Simulation summary

formula & symmetry & functional & result & measured \\
\hline
Ba$_8$Hf$_3$Nb$_4$O$_{24}$ & P$\bar{3}$m1 & HSE06 & mean atomic volume 14.4 Å^3/atom & - \\
RbCr3O8 & C2/m & r²SCAN+rVV10 & ΔE$_f$ -2.09 eV/atom & - \\
Be$_6$Nb$_2$VN$_9$ & P1 & r2SCAN & crystal density 4.10 g cm⁻³; cohesive energy of the solid 5.72 eV/atom & - \\
MnAs & P4/nmm & r2SCAN & ΔE$_f$ -0.18 eV/atom & MnAs (P63/mmc): formation enthalpy = -56.9 kJ/mol \\
trigonal cesium nonachlorodibismuthate & - & HSE06 & calculated band gap 3.93 eV & Cs3Bi2Cl9 (Pnma): optical gap = 3.28 eV (spectroscopic ellipsometry) \\
Rb$_2$SeCl$_6$ & Fm$\bar{3}$m & DD-RSH-CAM with spin-orbit coupling & calculated band gap 4.20 eV & - \\
BaBi2O6 & P-31m & rev-vdW-DF2 & net spin moment 0.00 Bohr magnetons per atom & - \\
NaOH & I41md & HSE06 & calculated E$_g$ (direct) 5.50 eV & - \\